Calculated properties

tetragonal YTiPt$_{6}$ [#123], +3.38% shear deformation between [110] and [001]
functional: HSE03
mean density of states in a window of roughly ±0.2 eV centred on E$_{F}$: 0.361 states/eV per atom
strain energy per atom: 6.400 meV atom⁻¹
shearing stress: 3.815 GPa

Hg3Zn5S7Se [P3m1]
functional: DFT (r2SCAN)
formation energy from the elements: -0.64 eV per atom

rhombohedral HfNb$_{2}$Si$_{2}$C$_{5}$ [#160]
functional: hybrid DFT (HSE06)
remark: doubtful: it includes the strain energy of another functional's geometry
formation energy from the elements: 0.02 eV per atom

trigonal ordered CrS$_{1.5}$Se$_{0.5}$ [#156], under biaxial strain of +1% in the (0001) plane
functional: r2SCAN+D3(BJ)
remark: doubtful: the gap is so narrow that the bands may be crossed or inverted
computed smallest direct gap: 0.489 eV

triclinic C$_{10}$H$_{4}$Cl$_{5}$NO$_{2}$S [#2], -3% [001] uniaxial strain, lateral dimensions fixed
functional: BEEF-vdW
electron effective mass: 5.05 m_0

rhombohedral KBiCl$_{6}$ [#166]
functional: BEEF-vdW
volume: 35.8 Å³/atom

ZrPt7 [Fm-3m]
functional: MN12-SX
computed E$_{gap}$: 0.00 eV

orthorhombic tetraindium triselenide [#58], +1.8% shear deformation between [010] and [001]
functional: DFT (PBEsol)
computed E$_{gap}$: 0.00 eV
lab value: unstrained In4Se3 (Pnnm): band gap = 0.62 eV (optical measurement)

orthorhombic Hf$_{2}$ZrCrN$_{4}$ [#47]
functional: DFT (PBEsol)
magnetization M: 0.30 Bohr magnetons per atom

rhombohedral AuCuBr$_{6}$ [#148]
functional: hybrid DFT (HSE06)
remark: doubtful
computed E$_{gap}$: 0.41 eV

Sn4C2TeSe [P-6m2]
functional: hybrid DFT (HSE06)
mean density of states in a window of roughly ±0.2 eV centred on E$_{F}$: 0.373 states/eV per atom

tetragonal CrMnPt$_{6}$ [#123]
functional: PET-OMat-S (machine-learned potential)
volume: 15.0 Å³/atom

monoclinic Mg$_{2}$CdGeS$_{4}$ [#8]
functional: vdW-DF-C09
remark: doubtful
mean density of states in a window of roughly ±0.2 eV centred on E$_{F}$: 0.022 states/eV per atom

LuAu3As2 [C2/m], on the lattice of LaAu3As2
functional: WC
remark: doubtful: a control may not isolate what it is meant to, or may not be quite as described
mean density of states in a window of roughly ±0.4 eV centred on E$_{F}$: 0.348 states/eV per atom

CuF2 [Pa-3]
functional: BEEF-vdW
mean density of states in a window of roughly ±0.4 eV centred on E$_{F}$: 0.517 states/eV per atom
spin polarisation near the Fermi level: -95.90 %
maximum local spin moment: 0.716 μ_B
lab value: CuF2 (P21/c): ordered moment = 0.75 μB (for Cu, at 1.9 K, by neutron diffraction, on a powder)

orthorhombic MgNi$_{2}$O$_{3}$ [#65]
functional: DFT (PBEsol)
lowest optical phonon frequency at Γ (imaginary shown as negative): -227.7 cm⁻¹